AuIn2SbTe2 [No. 119] by DFT-r2SCAN → atomic volume 34.1 Å³/atom
CuAl2 [No. 11] by EAM (force field) → atomic volume 15.2 Å³/atom; vs expt.: CuAl2 (I4/mcm): volume = 14.96 Å³/atom (diffraction)
NbMoSi4C6 [Pmm2] by HSE12s → atomic volume 11.2 Å³/atom
LiZnP [No. 216], (111) plane strained biaxially by -3% by DFT-r2SCAN → atomic volume 14.7 Å³/atom; vs expt.: unstrained LiZnP (F-43m): volume = 16.08 Å³/atom (diffraction)
Pd2AgZn6 [P-62m] by DFT-PBEsol → atomic volume 14.4 Å³/atom
SeTe2 [No. 1], (001) plane strained biaxially by +0.5% by rVV10 → atomic volume 32.7 Å³/atom
Ta8In [No. 139] by MS0 → atomic volume 17.9 Å³/atom
CsRbTeF6 [No. 143], (0001) plane strained biaxially by +0.5% by SevenNet-l3i5 (machine-learned potential) → atomic volume 20.2 Å³/atom
K4Na2PAs [No. 187] by HISS → atomic volume 31.4 Å³/atom
Ca2Pt5AuAl4 [No. 65], ε_[001] = +0.75%, uniaxial by DFT-PBEsol → atomic volume 17.7 Å³/atom
ZrNiAl [No. 194] by rev-vdW-DF2 → atomic volume 15.8 Å³/atom
Li3AgCl4 [R3m], +2% biaxial strain in the (0001) plane by BLYP → atomic volume 25.1 Å³/atom
Sr2LaNbO6 [No. 12] by BEEF-vdW → atomic volume 15.6 Å³/atom
Nb4Mo3Pt [No. 47], (001) plane strained biaxially by +4.5% by GAM → atomic volume 17.7 Å³/atom
Sr2AlNbO6 [No. 87] by PET-OMAD-S (machine-learned potential) → atomic volume 11.7 Å³/atom
Ta2Cu [No. 69] by DFT (LDA) → atomic volume 15.3 Å³/atom
B3 MgSe, (111) plane strained biaxially by +1.2% by TM → atomic volume 26.3 Å³/atom
Al2Se2Te [No. 109], ε_[100] = -4.5%, uniaxial by rSCAN → atomic volume 28.0 Å³/atom
HfZrTiS6 [No. 149] by HSE06+D3(BJ) → atomic volume 20.2 Å³/atom
ordered Ge0.25Si0.75 [No. 67] by MACE-MPA-0 (machine-learned potential) → atomic volume 22.1 Å³/atom
SrBiO3 [No. 148] by DFT-r2SCAN → atomic volume 15.7 Å³/atom; vs expt.: SrBiO3 (P21/c): volume = 15.38 Å³/atom (diffraction)
In3Te4 [R-3m], -1.5% uniaxial strain along [1-100] by r2SCAN+D3(BJ) → atomic volume 30.9 Å³/atom
AgZnInS3 [No. 8] by SCAN+rVV10 → atomic volume 22.3 Å³/atom
Pb3Sn3SeS5 [No. 8] by DFT (LDA) → atomic volume 25.3 Å³/atom
CaAgPtGe2 [I-4m2] by optB86b-vdW → atomic volume 19.6 Å³/atom
perovskite KTaO3, ε_[111] = -1%, uniaxial by rev-vdW-DF2 → atomic volume 12.6 Å³/atom; vs expt.: unstrained KTaO3 (Pm-3m): volume = 12.69 Å³/atom (298 K, diffraction)
IrSi [No. 129] by DFT-HSE06 → atomic volume 13.7 Å³/atom; vs expt.: IrSi (Pnma): volume = 13.99 Å³/atom (diffraction)
Sc3Al2GaN6 [No. 156] by DFT-PBEsol → atomic volume 12.4 Å³/atom
GaAl2PSb2 [Imm2] by PET-OMat-S (machine-learned potential) → atomic volume 26.8 Å³/atom
YNi4Al [Cmmm] by DFT (LDA) → atomic volume 13.2 Å³/atom
MgCdZn4Te6 [No. 156] by DFT-r2SCAN → atomic volume 30.5 Å³/atom
beta-BeO by DFT (LDA) → atomic volume 6.9 Å³/atom; vs expt.: volume = 6.97 Å³/atom (diffraction)